Calculated properties

We ran PBEsol on the (11-20) face of As1 Cl1 In1 Li1 (space group R3m) (6.3 Å thick film) and found that its electron affinity is 4.00 eV.
When the (1 0 0) face of Ge3 Pb2 Sn1 (space group I-4m2) (4.5 Å thick film) is calculated with PBE, the ⟨dNN⟩ is 2.730 angstrom, the slab thickness d between the centres of the outermost atoms is 3.256 angstrom and the minimum nearest-neighbour distance is 2.675 angstrom.
When Nb1 O5 Ta1 (space group Pm) is calculated with HSE06, the calculated largest Eg near the Fermi energy is 3.103 eV and the calculated occupied-unoccupied gap is 3.103 eV.
When Ag (space group Im-3m) is calculated with WC (remark: doubtful), the mean density of states in a window of roughly ±0.4 eV centred on EF is 0.283 states/eV per atom.
When the (11-20) surface of In2AlAsSb2 (space group P3m1) (4.5 Å film) is calculated with PBEsol (remark: doubtful: it includes the strain energy of another functional's geometry), the surface energy is 0.46 J m-2.
When fluorite protactinium dioxide is calculated with LDA, the mean density of states in a window of roughly ±0.4 eV centred on EF is 1.012 states/eV per atom.
We ran PBE on MgZnAl4O8 (space group F-43m) and found that its electron effective mass is 0.35 m0.
We ran PBEsol on nickel (Ni) and found that its mean density of states in a window of roughly ±0.2 eV centred on EF is 1.659 states/eV per atom, its Fermi velocity averaged over the Fermi surface is 2.849 10⁵ m/s, its spin polarization P close to the Fermi level is -79.51 % and its maximum local spin moment is 0.604 Bohr magnetons. As measured, it has an ordered moment of 0.62 μB (for Ni, neutron scattering).
We ran PET-OMAD-S+D3(BJ) (machine-learned potential) on Ga2 In1 N5 Sc2 (space group Cm) and found that its volume per atom is 10.6 Å³ per atom.
We ran PBEsol+D3(BJ) on the (1 1 0) face of germanium disulfide-II (7.9 Å thick film) and found that its electron affinity is 4.66 eV.
When Ag substituting for Si in stishovite (SiO2) (space group P42/mnm) (1 in 8) is calculated with LDA (remark: doubtful), the total spin moment ms of the cell is 0.500 Bohr magnetons and the maximum local spin moment is 0.190 Bohr magnetons.
When a 2D sheet of bismuth telluride (Bi2Te3) (space group R-3m) (layer count 2) is calculated with SevenNet-0+D3(BJ) (machine-learned potential), the energy of cleavage is 0.42 J m-2.
We ran LDA on the (0 0 1) face of pyrite-type ruthenium disulfide (11.2 Å thick film) and found that its electron affinity is 4.40 eV.
We ran PBE on the (11-20) face of Al1 Ga1 In2 P4 (space group P3m1) (4.0 Å thick film) and found that its ⟨dNN⟩ is 2.387 angstrom, its slab thickness d between the centres of the outermost atoms is 2.709 angstrom and its minimum nearest-neighbour distance is 2.310 angstrom.
We ran r²SCAN on the (1 0 0) face of neodymium cuprate (Nd2CuO4) (space group I4/mmm) (3.9 Å thick film) (remark: doubtful) and found that its electron work function is 4.44 eV.
When the (110) surface of cubic Cs3AlF6 (space group Fm-3m) (6.5 Å film) is calculated with r²SCAN, the IP is 6.57 eV.
When a S_N center in Mo1 N2 W1 (space group P63/mmc) (1-in-16 replacement) is calculated with PBEsol (remark: doubtful: it includes the strain energy of another functional's geometry), the substitution energy is 2.51 eV.
We ran r²SCAN on the (1 0 0) face of Al6 Cu1 Ru2 (space group C2/m) (12.5 Å thick film) and found that its electron work function is 3.98 eV.
We ran PBEsol on a Zr_Hf center in hafnium (Hf) (space group Cmcm) (12.5% Zr-doped, under +0.75% (10-10) epitaxial strain) and found that its mean density of states in a window of roughly ±0.4 eV centred on EF is 0.918 states/eV per atom.
We ran r²SCAN on a (001) surface slab of sodium chloride (NaCl) (thickness ≈ 14 Å, Ag substituted for the outermost Na) and found that its electron affinity is 3.70 eV.
We ran PBE+D3(BJ) on the (0 0 1) face of Ag1 F4 Li1 (space group P21/c) (8.1 Å thick film) and found that its IP is 9.08 eV.
We ran PBE+D3(BJ) on a Br_Te center (next to 3 Mn) in Bi2 Mn1 Te4 (space group R-3m) (1-in-16 replacement) and found that its a-axis lattice constant is 4.271 angstrom, its unit-cell edge length c is 40.35 angstrom, its ⟨d⟩ from the doped site to its 3 NNs is 2.912 angstrom and its per-atom volume change ΔV/V0 is -0.400 %.
We ran r²SCAN on a neutral La_i center in rock salt lanthanum monoselenide (32-site supercell) and found that its mean density of states in a window of roughly ±0.4 eV centred on EF is 0.587 states/eV per atom.
When a (10-10) film of Ru (about 9 Å thick, with Ni for the outermost Ru) is calculated with LDA, the mean density of states in a window of roughly ±0.2 eV centred on EF is 1.589 states/eV per atom and the maximum local spin moment is 0.000 Bohr magnetons.